Within DFT-PBE, trigonal LiAgB2Si2 in P-3m1 (4.5 GPa) is found to have a lattice parameter a of 3.399 Å, a lattice constant c of 7.704 Å, a density of 4.149 g cm⁻³, a ⟨d_NN⟩ of 2.215 Å, a shortest center-to-vertex distance in the Ag coordination polyhedron of 2.827 Å and a largest Ag–ligand distance in the first coordination shell of 2.904 Å.
MgZn2S3 in Cc was studied in DFT-r2SCAN, where its energy relative to the Imm2 ordering equals -0.343 meV per atom.
In experiments on HfN (Fm-3m), the volume is 11.53 Å³/atom (diffraction). Within DFT (LDA), rock-salt hafnium nitride in Fm-3m is found to have a volume of 11.1 A^3/atom.
Within DFT-r2SCAN, hexagonal PtAu in P-6m2 is found to have a volume of 16.4 A^3/atom.
rhombohedral Ba2CuO2Cl in R-3m (-1% (0001) biaxial strain) was studied in DFT-PBEsol, where its strain-induced change in total energy equals 1.389 meV per atom and its average in-plane stress (tensile positive) equals -0.826 GPa.
Within PET-OMat-S (machine-learned potential), monoclinic AgNi2Al3 in P2/m is found to have a lowest Γ-point phonon frequency excluding acoustic modes (imaginary reported as negative) of 95.91 cm^-1.
monoclinic V6CN5 in P2/m (-1% (001) biaxial strain) was studied in optB86b-vdW, where its N(E) within ~0.4 eV of E_F equals 0.787 states/eV per atom.
hexagonal YMg2 in P63/mmc was studied in DFT (LDA), where its lowest Γ-point phonon frequency excluding acoustic modes (imaginary reported as negative) equals 64.29 cm^-1.
Within DFT-r2SCAN, a two-dimensional structure of VSSe is found to have a calculated bandgap of 0.49 eV.
Tl3PBr6 in Fm-3m (at 0.5 GPa) was studied in DFT (LDA), where its volume equals 31.3 A^3/atom.
Measurements on TiO2 (I41/amd) find a highest zone-centre phonon of 639 cm⁻¹ (anatase, powder, Raman). Within DFT-PBE, anatase titanium dioxide (remark: without LO-TO splitting) is found to have a maximum zone-center phonon frequency (no LO-TO splitting) of 602 cm^-1.
trigonal YInAl2O6 in P-3m1 was studied in DFT (LDA), where its direction-averaged hole mass m_h (harmonic mean) equals 1.637 m_e.
Within DFT-PBEsol, cubic FeIr3 in Pm-3m is found to have an elastic constant C44 of 285.4 GPa, a ν (Hill average) of 0.227, a v_L (polycrystal) of 5.856 km s⁻¹, a transverse sound velocity v_t of the polycrystalline aggregate of 3.480 km s⁻¹ and a Debye temperature derived from elastic moduli of 486.1 K.
TiTa2W2C5 in Imm2 was studied in PET-OMat-S (machine-learned potential), where its formation energy from the elements equals -0.37 eV per atom.
monoclinic ordered NiGe0.125Si0.875 in Cm (-1.6% (001) biaxial strain) was studied in DFT-r2SCAN, where its volume equals 11.9 A^3/atom.
monoclinic YLaTaNbO8 in P2 was studied in HSEsol, where its calculated smallest direct gap equals 5.197 eV.